Simulation summary

According to HSEsol, tetragonal Cu2GaAlTe4 in I-4, no. 82 has a calculated min. direct gap of 1.72 eV, a theoretical density of 5.70 g/cm³ and a formation energy ΔE_cp relative to the most competing phases of 0 meV atom⁻¹. When Cu2GaAlTe4 (alloy, I-42d) is measured, the band gap is 1.42 eV (nanostructure).